{"compound": "LiAg", "space_group": "I41/amd", "method": "r²SCAN", "V/N [A^3/atom]": 16.4, "experimental value": "LiAg (Pm-3m): volume 15.90 Å³/atom (diffraction)"}
{"compound": "HfVSi (hafnium vanadium silicide)", "space_group": "Pnma, No. 62", "method": "r²SCAN", "mean atoms-in-molecules (AIM) charge on Hf [e]": 1.36, "mean atoms-in-molecules (AIM) charge on V [e]": 0.50, "mean atoms-in-molecules (AIM) charge on Si [e]": -1.86}
{"compound": "Sc2CuGa2 intermetallic", "space_group": "P4/mbm, No. 127", "method": "r²SCAN", "ρ × λ (worst axis) [×10⁻¹⁶ Ω m²]": 18.5}
{"compound": "Bi6AmO12 (bismuth americium oxide)", "space_group": "R-3, No. 148", "method": "HSE", "calculated Eg [eV]": 0.96}